Calculated properties

formula & symmetry & case & measured & theory & remark & result \\
\hline
Ca$_{4}$LaYN$_{4}$ & #10 & - & - & r2SCAN+SOC & - & density of states within about 0.4 eV of the Fermi level 0.159 states/eV per atom \\
LaCuTe & #187 & constrained to the LaPdTe lattice & - & r2SCAN & - & resistivity times mean free path, ρλ (in the basal plane) 69.78 10⁻¹⁶ Ω m²; resistivity times mean free path, ρλ (along c) 67.19 10⁻¹⁶ Ω m² \\
ordered Cd$_{0.75}$Zn$_{0.25}$Se$_{0.25}$Te$_{0.75}$ & #160 & (10$\bar{1}$0) in-plane biaxial strain of -2.25%, no out-of-plane cell relaxation & - & r2SCAN-L & - & calculated smallest direct gap 0.842 eV \\
ordered BaZn$_{2}$Al$_{0.5}$Ga$_{0.5}$Sn & #38 & - & - & r2SCAN & - & formation energy -0.40 eV per atom \\
arsenic(III) oxychloride & #129 & - & - & BLYP+D3 & - & calculated smallest direct gap 1.835 eV \\
YNi$_{2}$GeSb & #107 & - & - & r2SCAN & - & density of states within about 0.2 eV of the Fermi level 0.446 states/eV per atom \\
Ti$_{6}$Sn$_{2}$O & #225 & - & - & r2SCAN & - & volume 16.0 Å³ per atom \\
theta-Al2O3 & C2/m & - & Al2O3 (phase not stated): thermal conductivity = 0.3 W/(cm K) (300 K) & PBEsol & - & lowest optical phonon at the zone centre (negative if imaginary) 187.4 cm⁻¹; mean lattice thermal conductivity at 300 K 34.97 W/(m K); mean lattice thermal conductivity at 300 K with a single isotope of each element 35.02 W/(m K) \\
TiAgCuSn & F-43m & - & - & r2SCAN & - & density of states within about 0.2 eV of the Fermi level 0.709 states/eV per atom; mean Fermi velocity 2.915 10⁵ m/s \\
orthorhombic silicon(IV) sulfide & - & - & volume = 24.96 Å³/atom (diffraction) & PBEsol+D3(BJ) & doubtful: it relaxed to a cell whose proportions differ from the given one's by over 8% & volume 22.0 Å³ per atom \\
B2Al4P3As3 & P3m1 & - & - & HSE06 & - & calculated band gap 1.10 eV \\
AgIn$_{2}$Sn & #99 & - & - & HSE06 & - & elastic constant C33 59.28 GPa; elastic constant C44 13.12 GPa; Poisson's ratio (Hill average) 0.416; longitudinal speed of sound in a polycrystal 2.733 km/s; transverse speed of sound in a polycrystal 1.036 km/s; elastic Debye temperature 121.0 K \\
ordered CdS$_{0.25}$Se$_{0.25}$Te$_{0.5}$ & #25 & - & - & vdW-DF-C09 & - & formation energy -0.41 eV per atom \\
Nb$_{2}$Ni$_{4}$Al$_{3}$Ge$_{3}$ & #139 & - & - & PBEsol & - & formation energy -0.37 eV per atom \\
SICl & #1 & - & - & r2SCAN+D3(BJ) & without LO-TO splitting & highest zone-center phonon 476 cm⁻¹ \\
BaTa2As2O11 & R-3m & -2.4% biaxial strain in the (11-20) plane & - & r2SCAN & - & lattice constant a 5.381 Å; lattice constant c 28.26 Å; density 5.689 g/cm³; mean distance to the nearest neighbour 1.808 Å; longest distance from O to its first shell of neighbours 1.885 Å; strain normal to the (11-20) plane 1.599 % \\